| compound | symmetry | system | method | remark | result | expt. |
|---|---|---|---|---|---|---|
| Ga2Al3P4As | Cm, #8 | Pb substituting for Al (Pb_Al) (site 2 of 3), 1 in 9 | DFT-LDA | doubtful | total magnetization of the cell 0.205 μB; maximum site-projected spin moment 0.024 μB | - |
| BaAu2 | P6/mmm | (11-20) surface, 9.6 Å film | DFT (PBEsol) | - | WF 3.2 eV | - |
| ScInAl2N4 (scandium indium aluminum nitride) | P3m1, #156 | - | r2SCAN0 | - | theoretical largest eigenvalue gap in the neighborhood of the Fermi level 3.882 eV; theoretical energy gap between occupied and unoccupied states 3.882 eV | - |
| Pt2Ni2SiGe3 | Pm | Zn substituting for Pt (next to 5 Ge, 4 Ni and 1 Si), 1 in 8 | r2SCAN+rVV10 | - | electronic DOS in a window of about ±0.4 eV centered on the Fermi energy 0.330 states/eV per atom | - |
| alpha-cristobalite-like carbon dioxide(0 0 1) surface | - | 12.7 Å film | HSE06 hybrid DFT | - | theoretical VBM–CBM gap 7.7 eV | - |
| Ge2Si3 | C2/m | (100) surface, 17.1 Å film, hydrogen-capped | HSE06@PBE | - | CBM depth below vacuum 3.4 eV | - |
| AlIn2Ga3N6 (aluminum indium gallium nitride) | Cm, #8 | - | MACE-MPA-0+D3(BJ) (machine-learned potential) | - | average volume per atom 13 Å³ per atom | - |
| SnBiSbS4 | R3m, #160 | - | PET-MAD-S 1.6 (machine-learned potential) | doubtful: it includes the strain energy of another functional's geometry | E_form -0.4 eV/atom | - |
| AuCuSn2 intermetallic | P3m1, #156 | Pb substituting for Sn (Pb_Sn) (site 3 of 6), 16.7% Pb | SCAN | - | electronic DOS in a window of about ±0.4 eV centered on the Fermi energy 0.313 states/eV per atom | - |
| AlInSe2 (aluminum indium selenide) | P1, #1 | - | rVV10 | doubtful: the cell and its end members may not have kept one structure | enthalpy of mixing ΔH_mix from the C2/m end members InSe and AlSe -8.858 meV per atom | - |
| Cd2SeTe | R3m, #160 | neutral Te vacancy (V_Te), under -1.2% of biaxial strain in the (0001) plane ({111} on the underlying cubic axes), 28-atom cell, from the pure elements | AM05 | doubtful: it includes the strain energy of another functional's geometry | formation energy E_f 2.2 eV | - |
| 4H-lead iodide | - | freestanding sheet, 2 layers | PBE+D3(BJ) | - | CBM depth below vacuum 3.8 eV | - |
| AlGaPAs(0 1 0) surface | Pmc21, #26 | 13.6 Å film | PBEsol+D3 | - | IP 5.2 eV | - |
| MgZn2 intermetallic | Cmcm, #63 | - | PET-OMat-S (machine-learned potential) | - | average volume per atom 17 Å³ per atom | MgZn2 (P63/mmc): volume = 16.23 Å³/atom (diffraction) |
| InAlPAs(11-20) surface | R3m, #160 | 8.1 Å film | HSE06 hybrid DFT | - | CBM depth below vacuum 3.8 eV | - |
| bronze-phase titanium dioxide(1 0 0) surface | - | 17.3 Å film | revPBE | doubtful: it includes the strain energy of another functional's geometry | specific surface energy 0.6 J m⁻² | TiO2 (rutile, P42/mnm): mean surface energy = 2.2 J/m² (anhydrous surface) |
| CdGeN2 | P3m1 | (11-20) surface, 9.9 Å film | DFT (PBEsol) | doubtful: the gap is so narrow that the bands may be crossed or inverted | theoretical direct gap Eg,dir 0.197 eV | - |
| Si5GeN8 | Pm, #6 | C substituting for N (C_N) (site 8 of 8), 6.25% C | SCAN | - | total magnetization of the cell 1 μB; maximum site-projected spin moment 0.391 μB | - |
| In2AlP2As | Imm2, #44 | - | r2SCAN meta-GGA | - | theoretical VBM–CBM gap 1.3 eV | - |
| Be2GaTi3 | P-3m1 | - | MS2 | - | electronic DOS in a window of about ±0.4 eV centered on the Fermi energy 0.617 states/eV per atom | - |
| Al3GaAs4 (aluminum gallium arsenide) | P-43m, #215 | - | HSE06 hybrid DFT | - | theoretical VBM–CBM gap 1.8 eV | Ga0.25Al0.75As (alloy, F-43m): band gap = 2.0 eV (300 K, indirect, Schottky barrier photoresponse) |
| GeBi2Te4 | R-3m | sheet, 1 layer | DFT-LDA | - | IP 5.4 eV | - |
| In2PSb | R3m, #160 | - | PW91 | doubtful | electronic DOS in a window of about ±0.2 eV centered on the Fermi energy 0.056 states/eV per atom | - |
| cadmium oxide | F-43m, #216 | - | DFT (PBE) | - | lattice parameter along the a axis 5.154 Å; crystallographic density Dx 6.229 g/cm^3; mean nearest-neighbour (NN) spacing 2.232 Å; mean separation ⟨d⟩ between cadmium and its 4 closest neighbors 2.232 Å | CdO (Fm-3m): density = 8.15 g/cm³ (293 K, crystalline) |